With PBEsol+D3(BJ), we obtain for Bi2STe2 [R3m] an electron band mass of 0.13 m_0.
With PBEsol, we obtain for WZrSiGe [Pmm2] an electronic DOS in a window of about ±0.2 eV centered on the Fermi energy of 0.539 states/eV per atom.
With SevenNet-l3i5 (machine-learned potential), we obtain for SnSi5Ge6 [C2] (+3% uniaxial strain along [010]) an energy difference ΔE with respect to the unstrained lattice of 4.722 meV/atom and a σ_uniaxial (tensile > 0) of 2.227 GPa.
With rSCAN, we obtain for ScAl3N4 [Pm-3m] a reciprocal of the direction-averaged inverse hole effective mass of 0.431 m_0.
Calculations on BaTiSi3O9 [P-6c2] (-1% biaxial strain in the (10-10) plane) with rigid-ion Morse (force field) yield an energy difference ΔE with respect to the unstrained lattice of 2.036 meV/atom and an average of the two in-plane principal stresses (tension taken as positive) of -2.399 GPa.
With r2SCAN, we obtain for PbAl2ZrO6 [R32] an a-axis lattice constant of 5.296 Å, a unit-cell parameter c of 12.91 Å, a crystallographic density D_x of 7.121 g/cc and a mean NN distance of 1.972 Å.
Calculations on SiGe [Pmna] with LDA yield a calculated min. direct gap of 0.513 eV.
With HSE06@PBE, we obtain for Y2InGaO6 [P-6m2] (at 6 gigapascals) a calculated min. direct gap of 4.215 eV.
With MACE-MPA-0+D3(BJ) (machine-learned potential), we obtain for cubic lanthanum aluminate (+0.75% (001) biaxial strain) (remark: without LO-TO splitting) a highest optical phonon frequency at Γ of 664 1/cm.
Calculations on MgCd2ZnTe4 [P3m1] with PBE (remark: doubtful: it includes the strain energy of another functional's geometry) yield an E_form of -0.54 eV atom⁻¹.
With r2SCAN, we obtain for cubic BaSnO3 [Pm-3m] (+1.5% biaxial strain in the (111) plane) an a-axis lattice constant of 4.165 Å, a crystallographic density D_x of 6.989 g/cc, a mean NN distance of 2.251 Å, a shortest bond length from Sn to its first coordination sphere of 2.083 Å, a longest Sn–X distance (X = first-shell neighbor) of 2.083 Å and an out-of-plane strain normal to (111) of -0.853 %. In the lab, unstrained BaSnO3 (Pm-3m) shows a = 4.118 Å (powder X-ray diffraction). In the lab, unstrained BaSnO3 (cubic, Pm-3m) shows a density of 7.24 g/cm³ (298 K).
With MACE-MPA-0 (machine-learned potential), we obtain for Hf2Zr3Se10 [R-3m] a modulus of rigidity (Hill average) of 43.21 GPa, a VRH Young's modulus of 110.7 GPa, an elastic constant C11 of 239.4 GPa, an elastic constant C12 of 54.59 GPa, an elastic constant C13 of 29.88 GPa and an elastic constant C33 of 109.8 GPa.
Calculations on a 2D form of Mo2V2Se3Te5 with PBEsol (remark: doubtful) yield a work function of 4.73 eV.
Calculations on EuAg4In8 [Fmmm] with PBE+U yield a maximum local spin moment of 6.750 μ_B.
Calculations on indium niobate (InNbO4) [Cmmm] with CHGNet 0.3.0 (machine-learned potential) yield a V/N of 12.8 Å^3/atom. As measured, InNbO4 (P2/c) has a volume of 11.96 Å³/atom (diffraction).
With PBEsol+U, we obtain for Sr2WMoO6 [Fm-3m] a net spin moment of 0.20 μB per atom.
Calculations on Al3B5Sb8 [Imm2] with LDA yield a V/N of 23.5 Å^3/atom.
With PBEsol, we obtain for Cd2Zn8S8TeSe [Pm] (-1.5% uniaxial strain along [100]) a calculated min. direct gap of 0.634 eV.
With r2SCAN, we obtain for rock-salt ZrN [Fm-3m] an electronic DOS in a window of about ±0.2 eV centered on the Fermi energy of 0.327 states/eV per atom, an avg. Fermi velocity v_F of 10.38 10⁵ m/s, a modulus of rigidity (Hill average) of 157.0 GPa, a VRH Young's modulus of 393.2 GPa, an elastic constant C11 of 559.4 GPa and an elastic constant C12 of 116.7 GPa. As measured, ZrN (Fm-3m) has a shear modulus of 159 GPa (NaCl type), a Young's modulus of 510 GPa (fcc), a C11 of 471 GPa (295 K, neutron scattering) and a C12 of 88 GPa (295 K, neutron scattering).
Calculations on Ge3C [C2/m] with r2SCAN yield an a-axis lattice constant of 7.319 Å, a cell length b of 7.342 Å, a unit-cell parameter c of 6.138 Å, a crystallographic density D_x of 5.676 g/cc, a mean NN distance of 1.936 Å and a β (conventional cell) of 125.3 °.
With r2SCAN, we obtain for Cu3TeS3Cl [R3m] an electron band mass of 0.65 m_0.
Calculations on nickel (Ni) (spin-paired calculation) with AM05 (remark: doubtful: the average over energy may be far from the value at the Fermi level itself, and can even change the other way) yield an electronic DOS in a window of about ±0.4 eV centered on the Fermi energy of 2.105 states/eV per atom.
Calculations on CdI2-type hafnium diselenide with GW (G₀W₀@PBE) yield a calculated min. direct gap of 2.137 eV. Measurements on HfSe2 (P-3m1) find a smallest direct gap of 2.02 eV (1T, reflectivity).
With revPBE, we obtain for iron carbide (Fe3C) [Pnma] (-0.8% (001) biaxial strain) an electronic DOS in a window of about ±0.4 eV centered on the Fermi energy of 0.807 states/eV per atom, a spin polarization near E_F of -15.18 % and a maximum local spin moment of 1.958 μ_B.
Calculations on wurtzite magnesium selenide [P63mc] (+1.5% (11-20) biaxial strain) with PBEsol yield an out-of-plane strain normal to (11-20) of -1.564 %.
With optB88-vdW, we obtain for AuAgZn2 [P4/mmm] a calculated band gap of 0.00 eV.
Calculations on Cd3SSeTe [P3m1] with TPSS yield a V/N of 30.5 Å^3/atom.
Calculations on InGa2Sb3 [Imm2] with mBJ yield a calculated band gap of 0.51 eV.
With LDA, we obtain for Cd3Hg2S2Te3 [Cm] (-3% biaxial strain in the (001) plane) an a-axis lattice constant of 22.01 Å, a cell length b of 4.226 Å, a unit-cell parameter c of 6.374 Å, a crystallographic density D_x of 6.894 g/cc, a mean NN distance of 2.595 Å and a shortest bond length from Hg to its first coordination sphere of 2.531 Å.
Calculations on Au2CuIn [Pmm2] (lattice parameters set to Au2AgIn values) with PBEsol yield an electronic DOS in a window of about ±0.2 eV centered on the Fermi energy of 0.294 states/eV per atom and an avg. Fermi velocity v_F of 10.36 10⁵ m/s.
Calculations on rock-salt cesium chloride (+2% [110] uniaxial strain) with r2SCAN yield a calculated min. direct gap of 5.547 eV. In experiments on unstrained CsCl (Pm-3m), the band gap is 8.2 eV.
With r2SCAN, we obtain for α′-FeCo a net spin moment of 2.41 μB per atom. In the lab, it shows a saturation moment per atom of 2.35 μB (CuZn type, 0 K, ordered state).